Simulation summary

Within PBE+D3(BJ), MoSe$_3$TaTe (P3m1) is found to have a crystal density of 8.214 g/cm3, an average nearest-neighbor distance of 2.597 angstrom, an a-axis lattice constant of 3.401 angstrom, a c of 12.94 angstrom and a ⟨d$_{NN}$⟩ (Ta site, 6-fold coordination) of 2.674 angstrom.
Al$_5$InP$_6$ (P31m) was studied in PBEsol, where its bulk elastic modulus equals 83 GPa.
Within vdW-DF-C09, Y3Sc4InN8 (Pm) (remark: doubtful: it includes the strain energy of another functional's geometry) is found to have a formation energy from the elements of -2.01 eV/atom.
Ag$_2$Al$_3$Co (P3m1) (spins alternating (10-10) planes) was studied in PBEsol, where its volume per atom equals 14.9 Å³/atom.
Within PET-OMAD-S (machine-learned potential), LaYO3 (R-3c) (at 2 GPa) is found to have a volume per atom of 15.2 Å³/atom.
Within PBEsol, Al$_2$O$_5$Ti (Cmc2$_1$) (+3% uniaxial strain along [010]) is found to have a ΔE vs. the undeformed cell of 7.254 meV per atom and a longitudinal stress in uniaxial tension (+) or compression (−) of 7.742 GPa.
Experimentally, HgNi (AuCu (L1_0) type, P4/mmm) has a density of 15.4 g/cm³ (X-ray density, X-ray diffraction). Within PBEsol, HgNi (Pm-3m) is found to have a crystal density of 14.50 g/cm3, an average nearest-neighbor distance of 2.682 angstrom, an a-axis lattice constant of 3.096 angstrom and a ⟨d$_{NN}$⟩ (Hg site, 8-fold coordination) of 2.682 angstrom.
Mg$_2$O$_3$Zn (Immm) (+2% biaxial strain in the (010) plane) was studied in PBE, where its volume per atom equals 10.0 Å³/atom.
Within r2SCAN, kyanite (Al$_2$O$_5$Si) (P-1) (-1.5% uniaxial strain along [001]) is found to have a longest Si–neighbour distance in the first coordination sphere of 1.647 angstrom and an average Poisson strain of 0.371 %.
Experimentally, HgSe (F-43m) has a volume of 28.15 Å³/atom (diffraction). Within PBE, zincblende HgSe (F-43m) is found to have a volume per atom of 30.9 Å³/atom.
BrMnS$_2$Sb (C2/m) (spins alternating (001) planes) was studied in r2SCAN, where its total magnetic moment per atom equals 0.00 Bohr magnetons per atom.
Experimentally, unstrained YNi2Si2 (I4/mmm) has a volume of 14.97 Å³/atom (diffraction). Within MACE-MPA-0 (machine-learned potential), YNi2Si2 (I4/mmm) (+1.5% biaxial strain in the (001) plane) is found to have a volume per atom of 15.5 Å³/atom.
Within PBE, MoO$_6$Sr$_2$Ti (I4/m) is found to have a volume per atom of 12.5 Å³/atom.
Within SevenNet-l3i5 (machine-learned potential), Co$_2$NiPtSi$_8$ (R3m) is found to have a lowest Γ-point phonon frequency excluding acoustic modes (imaginary reported as negative) of 45.81 1/cm.
Within PBEsol, AlCo$_2$Ti (P4/mmm) (-2.4% uniaxial strain along [001]) is found to have a volume per atom of 11.9 Å³/atom.
As measured, Ca3NSb (Pm-3m) has a volume of 22.87 Å³/atom (diffraction). Within PW91, Ca$_3$NSb (Pm-3m) is found to have a volume per atom of 22.9 Å³/atom.
Fe$_6$Ge$_4$Li (R-3m) (+1.5% biaxial strain in the (0001) plane) was studied in PBEsol, where its perpendicular strain ε$_⊥$ along the (0001) normal equals -0.746 %.
rocksalt FNa (+2% uniaxial strain along [110], other dimensions held) was studied in vdW-DF-cx, where its ΔE vs. the undeformed cell equals 1.190 meV per atom and its longitudinal stress in uniaxial tension (+) or compression (−) equals 1.514 GPa.
Within PBE+D3(BJ), BiSbCl3I3 (P3) is found to have a lowest Γ-point phonon frequency excluding acoustic modes (imaginary reported as negative) of 39.44 1/cm, an average electronic part of the relative permittivity of 5.547, a mean long-wavelength refractive index of 2.355 and an optical anisotropy Δn (n$_e$ − n$_o$) of -0.426.
Within LAK, ordered NbAs$_{0.5}$P$_{1.5}$ (Cm) (remark: doubtful: it includes the strain energy of another functional's geometry) is found to have a formation energy from the elements of -0.63 eV/atom.
Within SevenNet-l3i5 (machine-learned potential), Se$_3$W (P4/nmm) is found to have a formation energy from the elements of 0.21 eV/atom.
ordered Sn$_{0.375}$Si$_{0.625}$ (P-43m) (-1.2% uniaxial strain along [111]) was studied in GFN1-xTB (tight binding), where its volume per atom equals 25.4 Å³/atom.
In the lab, unstrained Si3N4 (amorphous) shows a band gap of 5.0 eV (298 K). Within HSE06@PBE, willemite-II Si3N4 (I-43d) (-1.5% biaxial strain in the (111) plane, other dimensions held) is found to have a calculated VBM–CBM gap of 5.54 eV.
Within PBE+U, Al$_2$Ba$_3$O$_8$Zr (Cm) is found to have a hole eff. mass (directional harmonic avg.) of 1.706 m_e.
PdFe (R-3m) was studied in MACE-MPA-0 (machine-learned potential), where its formation energy from the elements equals 0.01 eV/atom.
GeSiTe$_8$Zr$_2$ (Pmmm) was studied in PET-OMAD-S (machine-learned potential), where its volume per atom equals 30.4 Å³/atom.
ordered Zr$_{0.5}$Ti$_{0.5}$Si$_2$ (F222) was studied in PET-OMat-S (machine-learned potential), where its volume per atom equals 15.5 Å³/atom.
Within PET-MAD-S 1.6 (machine-learned potential), ordered InP$_{0.25}$As$_{0.75}$ (Amm2) is found to have a bulk elastic modulus of 58 GPa.
Within PET-OMAD-S (machine-learned potential), HfTaC2 (P4/mmm) (at 10 GPa) (remark: without LO-TO splitting) is found to have an ω$_{max}$(Γ) of 670 1/cm.
Within PBE, GaHg (P2$_1$3) (+2% uniaxial strain along [001], other dimensions held) (remark: doubtful) is found to have a ΔE vs. the undeformed cell of 0.526 meV per atom.
Within PBEsol, CoNiB2 (Amm2) (+3% biaxial strain in the (001) plane) is found to have a volume per atom of 8.0 Å³/atom.
Within PBE, CuO$_2$Sr (Cmcm) is found to have a density of states N(E) averaged over approximately E$_F$ ± 0.2 eV of 0.179 states/eV per atom.